- Pd [Fm-3m]: DFT-LDA cell volume per atom 14.2 A^3/atom; vs measured: volume 14.75 Å³/atom (diffraction)
- HfW5N6 [P-31m]: rev-vdW-DF2 density of states N(E) averaged over approximately E_F ± 0.4 eV 0.431 states/eV per atom
- ZnIn2S4, sheet: PBE+D3 (remark: doubtful) work function 6.58 eV
- Cd3SeTe2 [I-4m2], uniaxial [100] strain of -1.2%: GGA-PBEsol c-axis lattice parameter 19.14 angstrom, ρ_calc 5.803 g/cc, mean distance to the closest neighbouring atom 2.729 angstrom, shortest Cd nearest-neighbour distance 2.664 angstrom, maximum distance from Cd to its first-shell neighbors 2.796 angstrom, average strain perpendicular to the loading direction 0.421 %
- NbP (niobium phosphide) [I4_1md], uniaxial [001] strain of +1.5%: PET-MAD-S 1.6 (machine-learned potential) lowest zone-center optical phonon frequency (negative if imaginary) 174.2 1/cm
- anatase titanium dioxide [I4_1/amd]: GGA-PBEsol calculated band gap 2.10 eV; vs measured: band gap 3.3 eV (anatase, powder, UV-vis diffuse reflectance)
- ordered W0.5Mo0.5O3 [P4/mmm], under an applied pressure of 10 GPa: GGA-PBEsol cell volume per atom 13.1 A^3/atom
- zinc-blende ZnS [F-43m], -1.2% biaxial strain in the (001) plane: DFT-LDA cell volume per atom 18.5 A^3/atom; vs measured: unstrained ZnS (F-43m): volume 20.51 Å³/atom (diffraction)